{"compound": "Co2PdNi3", "space_group": "P2/m", "method": "EAM (force field)", "V/N [A^3/atom]": 11.8}
{"compound": "LaAuGa6", "space_group": "P4/mmm", "method": "PET-OMAD-S (machine-learned potential)", "V/N [A^3/atom]": 19.4}
{"compound": "brookite (TiO2)", "system": "strained +1.12% in shear between [001] and [010]", "lab value": "unstrained TiO2 (brookite, Pbca): band gap = 3.0 eV", "method": "GFN1-xTB (tight binding)", "calculated band gap [eV]": 2.06}
{"compound": "NaFeH3", "space_group": "P63/mmc", "system": "spins 90° spiral", "method": "DFT (PBEsol)", "remark": "doubtful: the gap is so narrow that the bands may be crossed or inverted", "calculated band gap [eV]": 0.12}
{"compound": "ordered TiI2.5Br0.5", "space_group": "Amm2", "system": "biaxially strained by +3% in the (001) plane", "method": "rev-vdW-DF2", "V/N [A^3/atom]": 35.4}
{"compound": "6H-Ba3SrTa2O9", "system": "+2.4% equibiaxial strain in (0001), other strain components zero", "method": "DFT (PBEsol)", "remark": "doubtful", "mh* (harmonic average over directions) [m0]": 4.298}
{"compound": "C6H6N2O4S", "space_group": "Cc", "method": "HSE06+D3", "remark": "doubtful", "mh* (harmonic average over directions) [m0]": 2.934}
{"compound": "MoAlO2", "space_group": "R-3m", "system": "at a pressure of 16 GPa", "method": "PET-OMAD-S (machine-learned potential)", "V/N [A^3/atom]": 10.1}
{"compound": "ordered Si0.5Ge0.1Sn0.4", "space_group": "R3m", "method": "PET-MAD-S 1.6 (machine-learned potential)", "remark": "without LO-TO splitting", "highest optical phonon frequency at Γ [cm⁻¹]": 453}
{"compound": "NbWMo4", "space_group": "Cmmm", "method": "WC", "density of states within about 0.2 eV of the Fermi energy [states/eV per atom]": 0.510}
{"compound": "HfPt7", "space_group": "Fm-3m", "method": "PET-OMAD-S (machine-learned potential)", "Hill-averaged shear modulus GH [GPa]": 79.57, "Young's modulus (Voigt–Reuss–Hill average) [GPa]": 215.9, "C11 [GPa]": 321.6, "C12 [GPa]": 216.2, "C44 [GPa]": 104.9, "νH": 0.357}
{"compound": "Ba4RuAu", "space_group": "C2/m", "method": "r2SCAN meta-GGA", "elastic Debye temperature θD [K]": 95.50}
{"compound": "Ni3N", "space_group": "P6_322", "system": "ε = +1% along [1-100], all other strain components zero", "method": "HSE06 hybrid DFT", "density of states within about 0.2 eV of the Fermi energy [states/eV per atom]": 0.332}
{"compound": "PrCuO3", "space_group": "R-3c", "method": "PET-OMat-S (machine-learned potential)", "V/N [A^3/atom]": 11.6}
{"compound": "Cu2MnTiS4", "space_group": "Fmm2", "system": "lattice parameters set to Cu2MnZrS4 values", "method": "r2SCAN meta-GGA", "conduction-band effective mass [m0]": 0.83}
{"compound": "HfZr2Se6", "space_group": "P-31c", "system": "+2% equibiaxial strain in (0001), other strain components zero", "method": "HSE06+D3(BJ)", "calculated smallest direct gap [eV]": 1.806}
{"compound": "CsMnC3N3", "space_group": "Fm-3m", "system": "-0.75% uniaxial strain parallel to [111]", "method": "DFT (PBEsol)", "density of states within about 0.4 eV of the Fermi energy [states/eV per atom]": 0.233, "DOS spin polarization near EF [%]": -90.28, "largest atomic spin magnetic moment [μ_B]": 1.443, "energy relative to the unstrained structure [meV per atom]": 0.068, "σ (uniaxial, tension positive) [GPa]": -0.186}
{"compound": "ordered Hg0.25Zn0.75S0.5Te0.5", "space_group": "R3m", "method": "DFT (PBEsol)", "lattice parameter along the a axis [Å]": 4.099, "lattice parameter c [Å]": 40.98, "mass density [g/cc]": 5.983, "average nearest-neighbour interatomic distance [Å]": 2.453}
{"compound": "CuGeO3", "space_group": "R3c", "lab value": "CuGeO3 (Pmma): volume = 11.98 Å³/atom (diffraction)", "method": "MACE-MPA-0 (machine-learned potential)", "V/N [A^3/atom]": 10.0}
{"compound": "Pb2Si5C", "space_group": "P3m1", "system": "on the lattice of Sn2Si5C", "method": "HSE06 hybrid DFT", "calculated band gap [eV]": 0.00}
{"compound": "Fe2Ni9Si", "space_group": "P4/mmm", "method": "r2SCAN meta-GGA", "total magnetic moment per atom [μB per atom]": 0.95}
{"compound": "C2H6Cl5SeTa", "space_group": "Cmc21", "system": "at 2 GPa", "method": "rVV10", "remark": "doubtful", "conduction-band effective mass [m0]": 3.41}
{"compound": "VCrMnGe", "space_group": "F-43m", "system": "-2.4% uniaxial strain parallel to [110]", "method": "WC", "remark": "doubtful: differences from other cells or methods may come from unequal k-meshes, smearings or other settings", "DOS spin polarization near EF [%]": -57.43, "largest atomic spin magnetic moment [μ_B]": 1.199, "magnetocrystalline anisotropy energy (MAE, easy axis positive) [meV per atom]": -0.003, "magnetocrystalline anisotropy constant K (K > 0 for an easy axis) [MJ/m³]": -0.046}
{"compound": "ordered Mg0.8Zn0.2S", "space_group": "R3m", "system": "-0.75% uniaxial strain parallel to [11-20]", "method": "DFT (PBEsol)", "mh* (harmonic average over directions) [m0]": 0.672, "energy relative to the unstrained structure [meV per atom]": 0.260, "σ (uniaxial, tension positive) [GPa]": -0.449}
{"compound": "Au12Sn3Sb", "space_group": "Fmm2", "method": "SevenNet-l3i5 (machine-learned potential)", "V/N [A^3/atom]": 20.0}
{"compound": "NbAg8", "space_group": "I4/mmm", "method": "DFT (PBEsol)", "B0 [GPa]": 126}
{"compound": "Ta2TiSiC4", "space_group": "P3m1", "system": "-1% biaxial strain in the (10-10) plane", "method": "N12", "V/N [A^3/atom]": 12.3}
{"compound": "ZnTiCl6", "space_group": "Fm-3m", "method": "PBEsol+U", "remark": "doubtful", "conduction-band effective mass [m0]": 1.64}
{"compound": "C4H12Br6O4Ta2", "space_group": "P-1", "method": "DD-RSH-CAM", "calculated smallest direct gap [eV]": 5.076}
{"compound": "SnZn4Se5", "space_group": "I4/mmm", "method": "OFR2", "calculated band gap [eV]": 0.00}
{"compound": "MnSeO5", "space_group": "C2/c", "method": "OFR2", "remark": "doubtful: it includes the strain energy of another functional's geometry", "formation energy from the elements [eV per atom]": -0.99}
{"compound": "Ag6ZnGa", "space_group": "P4/mmm", "method": "HSE06 hybrid DFT", "lowest optical-branch frequency at the BZ center (negative for an imaginary mode) [cm⁻¹]": 67.71}